Calculated properties

Experiment gives unstrained Cu2CdSiS4 (Pmn21) a volume of 19.24 Å³/atom (diffraction). wurtz-stannite Cu₂CdSiS₄ (biaxial ε∥ = -0.75%, (010) plane) was studied in SevenNet-l3i5 (machine-learned potential), where its volume equals 19.4 Å³/atom. ZrNiGe2 (P4/nmm) was studied in MACE-MPA-0 (machine-learned potential), where its volume equals 16.4 Å³/atom.